Computed values

Formula; Symmetry; System; Functional; Remark; Result; measured
orthorhombic ordered In0.5Ga0.5P0.25Sb0.75; Amm2; under biaxial strain of +2.4% in the (001) plane, other dimensions fixed; WC; -; calculated VBM–CBM gap 0.00 eV; -
ZrS2; -; atomically thin sheet; PBEsol; without LO-TO splitting; maximum zone-center phonon frequency (no LO-TO splitting) 343 cm-1; -
BaSrTi2O6; P4/mmm; at 1.5 GPa; PBE; -; volume 12.6 A^3/atom; -
Ge2CN4; Aea2; -; PBEsol; doubtful; calculated smallest valence-to-conduction band gap at the same k-point 3.573 eV; -
tetragonal Fe2CrP; I-4; -; PBE; -; largest on-site spin moment 1.940 μB; -
cubic WO3; -; -3% equibiaxial strain in (110); rSCAN; -; "total energy per atom referenced to zero strain 39.89 meV/atom; average in-plane stress (tensile positive) -15.88 GPa"; -
rhombohedral VAl2Co3O8; R-3m; -; PBE+U; -; largest on-site spin moment 2.710 μB; -
8H-ZnS; P6_3mc; -; PBEsol; -; hole effective mass (harmonic mean over directions) 0.388 m₀; ZnS (phase not stated): hole mass = 0.58 m_e (300 K, zincblende and wurtzite not distinguished)
VO2(R); -; -; LDA; -; "density of states N(E) averaged over approximately EF ± 0.2 eV 0.672 states/eV per atom; spin polarisation in the vicinity of the Fermi level 43.43 %; largest on-site spin moment 0.836 μB"; -
AgIn; P4/mmm; -0.5% biaxial strain in the (100) plane; PBE; -; lowest zone-center optical phonon frequency (negative if imaginary) 66.90 cm-1; -
orthorhombic Ti2NF2Cl; Pmmm; -; PBEsol; -; longest center-to-vertex distance in the F coordination polyhedron 1.962 Å; -
hexagonal B2NP; P-6m2; -; rVV10; -; bulk elastic modulus 87 GPa; -
tetragonal AlSc2N3; I4/mmm; -; PBE; -; lowest zone-center optical phonon frequency (negative if imaginary) 74.89 cm-1; -
tetragonal ordered Hf0.25Zr0.75O2; P-4m2; -1.6% equibiaxial strain in (001); PBEsol; -; me* 0.87 m₀; -
TiRuV4W2O20; Pm; +1.2% uniaxial strain along [001]; PBE; -; volume 16.0 A^3/atom; -
monoclinic ordered Cd0.75Zn0.25S; Pm; -; PBEsol; -; "minimum first-shell distance around Cd 2.493 Å; longest center-to-vertex distance in the Cd coordination polyhedron 2.544 Å"; -
anatase (TiO2); -; +2% equibiaxial strain in (001); PET-MAD-S 1.6 (machine-learned potential); without LO-TO splitting; maximum zone-center phonon frequency (no LO-TO splitting) 555 cm-1; unstrained TiO2 (anatase, I41/amd): highest zone-centre phonon = 639 cm⁻¹ (powder, Raman)
wurtzite BeTe; P6_3mc; under biaxial strain of -2.25% in the (0001) plane, other dimensions fixed; r2SCAN; -; one-third of the trace of the high-frequency dielectric tensor 7.006; unstrained BeTe (zinc blende, F-43m): electronic permittivity = 7 (298 K, infrared reflection)
tetragonal ordered InAs0.5P0.5; P-4m2; +1.2% equibiaxial strain in (001); GFN1-xTB (tight binding); -; lowest zone-center optical phonon frequency (negative if imaginary) 35.99 cm-1; -
GeSiO4; Pmn21; +0.8% biaxial strain in the (001) plane; PBEsol; -; "hole effective mass (harmonic mean over directions) 1.291 m₀; total energy per atom referenced to zero strain 1.595 meV/atom; average in-plane stress (tensile positive) 3.797 GPa"; -
ordered AlTe0.5Se0.25S0.25; -; atomically thin sheet; PBEsol; -; calculated smallest valence-to-conduction band gap at the same k-point 1.598 eV; -
LuPd4P2; P42/mnm; -; SevenNet-l3i5 (machine-learned potential); -; volume 16.2 A^3/atom; -
wurtzite GaN; P63mc; -; PBE; without LO-TO splitting; maximum zone-center phonon frequency (no LO-TO splitting) 677 cm-1; highest zone-centre phonon = 692 cm⁻¹ (300 K, inelastic x-ray scattering)
cubic In; Fm-3m; -; PET-OMat-S (machine-learned potential); -; "stiffness matrix element C11 26.82 GPa; stiffness matrix element C12 38.37 GPa; stiffness matrix element C44 21.04 GPa"; -